DFT results

| Crystal | Symmetry | Case | Functional | Cell volume per atom [Å3/atom] | measured |
|---|---|---|---|---|---|
| TiPtSi | Pnma | +2% (001) biaxial strain | MACE-MPA-0 (machine-learned potential) | 15.4 | - |
| La2WO6 | I-42m | -1% biaxial strain in the (001) plane | DFT-PBEsol | 16.2 | unstrained La2WO6 (Pmn21): volume = 15.04 Å³/atom (298 K, diffraction) |
| ordered Hf0.5Ti0.5O2 | C2/m | - | DFT-PBE | 13.0 | - |
| ordered MoSe1.5Te0.5 | P-3m1 | - | SevenNet-0+D3(BJ) (machine-learned potential) | 21.2 | - |
| ordered Ge0.875Si0.125 | P3m1 | - | DFT-PBE | 23.4 | - |
| ZnSn3O4 | P4mm | at 3 GPa | r2SCAN+rVV10 | 15.7 | - |
| stannite Ag2ZnSnTe4 | - | uniaxial strain ε = -4.5% along [001] | DFT-PBE | 33.3 | - |
| ordered In0.25Ga0.75Sb | P3m1 | +3% (0001) biaxial strain | DFT-PBEsol | 31.5 | - |
| 2H-WS2 | P63/mmc | - | DFT (LDA) | 16.9 | volume = 17.68 Å³/atom (diffraction) |
| CoCu | P-6m2 | uniaxial strain ε = +1% along [11-20] | DFT (LDA) | 10.7 | - |
| ZrSiC2 | R3m | +0.75% uniaxial strain along [0001] | DFT-PBEsol | 13.2 | - |
| rutile tin dioxide | - | - | DFT (LDA) | 12.2 | volume = 11.97 Å³/atom (diffraction) |